monoclinic WO$_{3}$ [P2$_{1}$/c], (001) plane strained biaxially by +1.5%
functional: DFT-PBE
longest center-to-vertex distance in the O coordination polyhedron: 2.033 Å
strain perpendicular to the (001) plane: -2.191 %

Cu1 S2 Sb1 [R3m], at 8 GPa
functional: rVV10
DOS near E$_{F}$ (about ±0.2 eV): 0.573 states/eV per atom
average Fermi velocity: 4.985 10⁵ m/s

ordered Ba$_{0.5}$Ca$_{0.5}$TiO$_{3}$ [P4/mmm], (001) plane strained biaxially by +3%
functional: DFT-PBEsol
strain perpendicular to the (001) plane: -1.675 %

rutile TiO2 [P42/mnm], +1.5% biaxial strain in the (001) plane
functional: DFT-PBEsol
remark: doubtful
hole effective mass m$_{h}$* harmonically averaged over directions: 6.933 m0
lab value: unstrained TiO2 (anatase, I41/amd): hole mass = 0.8 m_e (298 K)

SiSn [P63/mmc]
functional: DFT-PBE
calculated smallest direct gap: 0.318 eV

rhombohedral FeF$_{3}$ [R-3c]
functional: DFT (LDA)
remark: not the ground state
largest local spin magnetic moment μ$_{spin}$: 4.332 μ_B
lab value: ordered moment = 4.45 μB (rhombohedral, for Fe, neutron diffraction)

O3 Pb1 Pd2 [Cmmm]
functional: DFT (LDA)
atomic volume: 14.1 Å³/atom

ordered In$_{0.5}$Ga$_{0.5}$P$_{0.75}$As$_{0.25}$ [R3m], (0001) plane strained biaxially by +3%
functional: GFN1-xTB (tight binding)
atomic volume: 25.2 Å³/atom

Bi5 In6 Sb1 [Pmm2]
functional: DFT-PBE
atomic volume: 30.9 Å³/atom

Fe2 Ni1 Si1 [F-43m]
functional: DFT-PBEsol
length of lattice vector a: 5.565 Å
crystal density: 7.651 g/cc
average nearest-neighbor distance ⟨d$_{NN}$⟩: 2.410 Å
minimum distance from Fe to its nearest neighbors: 2.410 Å
longest center-to-vertex distance in the Fe coordination polyhedron: 2.410 Å
lab value: a = 5.671 Å (inverse Heusler, Hg2CuTi type, XRD refinement)

Cu3Au-type NiPt$_{3}$
functional: PET-OMat-S (machine-learned potential)
remark: not the ground state
bulk modulus B: 224 GPa

Fe3ZnC [Pm-3m]
functional: LAK
remark: doubtful: it includes the strain energy of another functional's geometry
enthalpy of formation: 0.36 eV atom⁻¹